GaScP2O8 [#81] / r2SCAN meta-GGA / calculated VBM–CBM gap 5.72 eV
ordered Hf0.25Ti0.25Zr0.5O2 [#2], +1.5% (001) biaxial strain / r2SCAN meta-GGA / calculated direct gap Eg,dir 2.884 eV
MoTiN2 [#164], at 15 GPa / DFT (PBE) / cell volume per atom 9.5 Å3/atom
MgCu2-type Ni2Sc, +1% (001) biaxial strain / DFT (PBEsol) / DOS near EF (about ±0.2 eV) 0.721 states/eV per atom / energy difference ΔE with respect to the unstrained lattice 1.582 meV/atom / average in-plane normal stress (+ tensile, − compressive) 1.984 GPa
RuSi2 [#225] / r2SCAN meta-GGA / DOS near EF (about ±0.2 eV) 0.692 states/eV per atom / average Fermi velocity 6.116 10⁵ m/s
InTaPCl, two-dimensional crystal / DFT-LDA (remark: doubtful) / electron work function 4.28 eV
Sn3Pb3C4Ge2 [P3m1] / rev-vdW-DF2 / volumetric mass density 7.558 g/cm^3 / average nearest-neighbour interatomic distance 2.315 angstrom / unit-cell parameter a 3.657 angstrom / lattice constant c 22.21 angstrom / mean first-shell distance ⟨R⟩ for the Pb site 2.324 angstrom
Al2ScGaO6 [#146], -0.75% (0001) biaxial strain / GLLB-SC / electron band mass 0.48 m₀
VNbSi2 [#65] / DFT (PBE) / formation enthalpy -0.30 eV atom⁻¹
AlCd2AgTe4 [#38] / PBE+D4 (remark: doubtful: the gap is so narrow that the bands may be inverted) / electron band mass 0.06 m₀
ordered Hg0.5Zn0.5S [#156], under uniaxial strain of -1% in the [11-20] direction / DFT (PBE) / mean ε_trans 0.319 %
ordered WSe0.5Te1.5 [#156], -1.6% (0001) biaxial strain / GW (G0W0 from LDA) / calculated direct gap Eg,dir 1.423 eV
CuAu-ordered GaP0.5As0.5 / DFT (PBEsol) / electron band mass 0.07 m₀
VWO4 [#119], input structure: Imm2 / DFT (PBE) / DOS near EF (about ±0.2 eV) 0.514 states/eV per atom / near-EF spin polarization 77.37 % / largest on-site spin moment 2.020 μB / relative energy E_rel (reference: I-4m2 structure) 0.00 meV/atom
NiPd [#74] / DFT-LDA / total magnetic moment per atom 0.53 μ_B/atom
cubic SrZrO3 [Pm-3m] / DFT (PBEsol) / bulk modulus 165 GPa; vs expt.: SrZrO3 (Pnma): bulk modulus = 157 GPa (powder, quoted from McKnight et al. and Knight and Bull)